Simulation summary

NdCoSi$_3$ (I4mm) by SevenNet-0 (machine-learned potential) (remark: without LO-TO splitting) => highest zone-center phonon frequency 373 cm⁻¹
ordered Hf$_{0.5}$Zr$_{0.5}$MoSi (Cm), keeping the HfZrTa$_2$Si$_2$ lattice by DFT-HSE06 => density of states within about 0.2 eV of the Fermi level 0.405 states/eV per atom
ordered K$_{0.75}$Rb$_{0.25}$SrBi (I4mm) by MACE-MPA-0 (machine-learned potential) => shear modulus (Hill average) 5.56 GPa, Young's modulus (Hill average) 14.58 GPa, highest zone-centre vibration of the computed cell 127.9 cm⁻¹, energy of mixing from RbSrBi and KSrBi in the P4/nmm structure 1.394 meV/atom, Poisson's ratio (Hill average) 0.312, longitudinal speed of sound in a polycrystal 2.189 km/s
InGa2PSb2 (P3m1) by PBEsol+D3(BJ) (remark: doubtful: it includes the strain energy of another functional's geometry) => formation energy -0.02 eV per atom
Ag$_4$SnSb (P4/mmm), (110) in-plane biaxial strain of +1.5%, no out-of-plane cell relaxation by DFT-PBEsol => calculated band gap 0.00 eV
Y$_4$Te$_3$ (R$\bar{3}$m) by HSEsol => volume 29.5 Å³ per atom
HfTiWSn (P4mm) by PBEsol+DMFT => largest lasting moment of a d shell in the paramagnet 0.130 μB, largest instantaneous moment of a d shell 1.618 μB, mass enhancement of the quasiparticles 1.079
KBaSb (P4/nmm) by DFT-PBEsol (remark: doubtful) => hole mass (harmonic mean over directions) 0.959 m_e
ZrNbSiC (P6$_3$mc) by DFT-r2SCAN => formation energy -0.74 eV per atom
HfAu$_6$Ga (P4/mmm) by PET-OMat-S (machine-learned potential) (remark: doubtful: it relaxed to a cell whose proportions differ from the given one's by over 8%) => volume 18.3 Å³ per atom
Al$_6$P$_3$As$_2$Sb (P3m1) by SCAN0 => calculated band gap 1.86 eV
Hf$_2$SnS$_4$TeSe (Cm), applied [100]–[010] shear of +2.25% by BEEF-vdW (remark: doubtful) => energy relative to the unstrained cell 0.335 meV/atom
Pt$_6$MgAl (Fm$\bar{3}$m) by WC => density of states within about 0.2 eV of the Fermi level 0.726 states/eV per atom
LaSO (Cmce) by DFT-PBEsol (remark: without LO-TO splitting) => highest zone-center phonon frequency 502 cm⁻¹ [lab value: highest zone-centre phonon = 498 cm⁻¹ (powder, Raman)]
LaAlTa$_2$O$_8$ (Cmmm) by WC => hole mass (harmonic mean over directions) 2.776 m_e
ordered Na$_{0.5}$Li$_{0.5}$CaAs$_{0.5}$P$_{0.5}$ (Pm), 2/2 SL by DFT-r2SCAN => formation energy -1.07 eV per atom
VRuGa (I4mm) by DFT-PBEsol => elastic Debye temperature 455.9 K
ZrTi$_5$O$_6$ (P$\bar{6}$2m) by DFT-r2SCAN => volume 10.6 Å³ per atom
HfMoB$_2$ (Amm2) by OFR2 => volume 11.3 Å³ per atom
TiZr3SSe7 (P3m1) by vdW-DF-cx => formation energy -1.41 eV per atom
beta-SrCN$_2$ (R$\bar{3}$m), under 2 GPa by DFT-HSE06 => calculated band gap 4.45 eV
HfSiGe$_2$O$_8$ (Cmmm) by PET-MAD-S 1.6 (machine-learned potential) => volume 9.7 Å³ per atom
SrCaMgN$_6$C$_6$O$_6$ (R3) by DFT-r2SCAN (remark: doubtful) => mean electron effective mass 2.01 electron masses
ordered Cd$_{0.2}$Hg$_{0.8}$S$_{0.6}$Te$_{0.4}$ (R3m) by r²SCAN+rVV10 => volume 29.0 Å³ per atom
BeZn$_5$Te$_6$ (P3m1) by MACE-MPA-0 (machine-learned potential) => formation energy -0.46 eV per atom
BeZn$_4$SSe$_4$ (R3m) by DFT-HSE06 => calculated smallest direct gap 2.716 eV
ordered ZnSn$_{0.5}$Si$_{0.5}$O$_3$ (R3) by DFT-r2SCAN => volume 9.8 Å³ per atom
LiSb$_3$O$_4$Cl$_2$ (Amm2) by r²SCAN+rVV10 => volume 16.2 Å³ per atom
Ge$_2$SO$_3$ (P2$_1$) by SevenNet-0 (machine-learned potential) => shear modulus (Hill average) 18.40 GPa, Young's modulus (Hill average) 43.17 GPa, highest zone-centre vibration of the computed cell 819.3 cm⁻¹, energy of mixing from GeO2 and GeS2 in the P41212 structure 55.53 meV/atom, Poisson's ratio (Hill average) 0.173, longitudinal speed of sound in a polycrystal 3.678 km/s
TiTaW$_2$Mo$_4$ (R$\bar{3}$m) by PET-MAD-S 1.6 (machine-learned potential) => formation energy -0.15 eV per atom
Au$_2$SnSTe$_2$ (P3m1) by DFT-PBEsol => formation energy -0.11 eV per atom
Tl$_2$MgSiS$_4$ (I$\bar{4}$2m), keeping the K$_2$MgSiS$_4$ lattice by DFT-HSE06 => mean distance to the nearest neighbour 2.440 Å, mean distance from the Tl site to its 14 nearest neighbours 3.476 Å